Computed values

| Crystal | Space group | Case | Method | Result | measured |
|---|---|---|---|---|---|
| rhombohedral InGaZnO4 | No. 160 | +1.5% shear strain between [0001] and [11-20] | evGW0@PBEsol | calculated smallest direct gap 3.183 eV | unstrained InGaZnO4 (R-3m): band gap 3.27 eV (powder, optical gap) |
| hexagonal FeTe | - | - | PBEsol | density 8.822 g/cm³; mean distance to the nearest neighbour 2.555 Å; lattice constant a 4.007 Å; lattice constant c 4.968 Å; mean distance from the Fe site to its 8 nearest neighbours 2.590 Å | a = 3.8, c = 5.65 Å (NiAs type, composition may deviate from nominal); FeTe (tetragonal, P4/nmm): density 6.8 g/cm³ (298 K) |